Q: What does PBE+U give for Ni$_6$MoO$_{12}$ (R$\bar{3}$)?
A: The lattice constant a is 9.094 Å and the lattice constant c is 8.108 Å.

Task: estimate the PBE result for TaNbCN (P3m1) (uniaxial [1$\bar{1}$00] strain of -0.5%).
Answer: lattice constant a 2.996 Å, lattice constant c 5.751 Å, density 11.10 g/cm³, mean distance to the nearest neighbour 2.242 Å, shortest distance from C to its first shell of neighbours 2.237 Å and longest distance from C to its first shell of neighbours 2.245 Å

Q: What does PBE give for Sm3Co3Ga (Cmcm)?
A: The lattice constant a is 4.205 Å, the lattice constant b is 10.10 Å and the lattice constant c is 13.06 Å.

Task: estimate the PBEsol result for ordered SrHf$_{0.5}$Zr$_{0.5}$O$_3$ (P4/mmm).
Answer: lattice constant a 4.119 Å, lattice constant c 8.239 Å, density 6.425 g/cm³ and mean distance to the nearest neighbour 2.230 Å

Task: estimate the rev-vdW-DF2 result for ordered Sn$_{0.25}$Ge$_{0.75}$Br$_2$ (P$\bar{6}$m2) (under biaxial strain of -3% in the (0001) plane).
Answer: lattice constant a 3.805 Å, lattice constant c 29.73 Å, density 4.346 g/cm³, mean distance to the nearest neighbour 2.875 Å, shortest distance from Sn to its first shell of neighbours 2.975 Å and longest distance from Sn to its first shell of neighbours 2.975 Å

Task: estimate the PBEsol result for CrNbCSi (R3m) (external pressure of 1.5 GPa).
Answer: lattice constant a 2.961 Å, lattice constant c 19.13 Å, density 6.347 g/cm³, mean distance to the nearest neighbour 2.158 Å, shortest distance from Cr to its first shell of neighbours 1.941 Å and longest distance from Cr to its first shell of neighbours 1.941 Å

Experimentally, unstrained CaMg2Sb2 (Al2CaSi2 type, P-3m1) has a density of 3.95 g/cm³ (direct density measurement). Experimentally, unstrained CaMg2Sb2 (CaAl2Si2 type, trigonal, P-3m1) has a = 4.66, c = 7.58 Å (literature diffraction).
Task: estimate the PBE result for CaMg2Sb2 (P-3m1) (+1% uniaxial strain along [11-20]).
Answer: lattice constant a 4.690 Å, lattice constant c 7.566 Å, density 3.803 g/cm³, mean distance to the nearest neighbour 2.950 Å, shortest distance from Ca to its first shell of neighbours 3.271 Å and longest distance from Ca to its first shell of neighbours 3.291 Å

Task: estimate the PBE result for GdAgS$_2$ (R3m) (under biaxial strain of -3.6% in the (0001) plane).
Answer: lattice constant a 4.263 Å, lattice constant c 20.08 Å, density 5.190 g/cm³, mean distance to the nearest neighbour 2.537 Å, shortest distance from Ag to its first shell of neighbours 2.472 Å and longest distance from Ag to its first shell of neighbours 2.906 Å

Q: What does PBE give for TiPdSi$_2$ (Pmn2$_1$) (under biaxial strain of -4.5% in the (001) plane)?
A: The lattice constant a is 3.740 Å, the lattice constant b is 5.609 Å, the lattice constant c is 5.336 Å, the density is 6.245 g/cm³, the mean distance to the nearest neighbour is 2.471 Å and the shortest distance from Ti to its first shell of neighbours is 2.522 Å.

Task: estimate the r2SCAN result for SrCaGaTaO$_6$ (I$\bar{4}$).
Answer: lattice constant a 5.496 Å, lattice constant c 7.925 Å, density 6.580 g/cm³, mean distance to the nearest neighbour 2.090 Å, shortest distance from O to its first shell of neighbours 1.981 Å and longest distance from O to its first shell of neighbours 1.982 Å

Q: What does PBE give for In$_2$YAlN$_4$ (P3m1) (under biaxial strain of +0.75% in the (0001) plane)?
A: The lattice constant a is 3.554 Å, the lattice constant c is 11.23 Å, the density is 5.429 g/cm³, the mean distance to the nearest neighbour is 2.089 Å, the shortest distance from In to its first shell of neighbours is 2.169 Å and the longest distance from In to its first shell of neighbours is 2.217 Å.

Q: What does PBE+D3(BJ) give for W$_3$SnS$_5$Se$_3$ (P3m1) (uniaxial [11$\bar{2}$0] strain of -1.5%)?
A: The lattice constant a is 3.259 Å, the lattice constant c is 25.27 Å, the density is 7.699 g/cm³, the mean distance to the nearest neighbour is 2.496 Å, the shortest distance from W to its first shell of neighbours is 2.423 Å and the longest distance from W to its first shell of neighbours is 2.536 Å.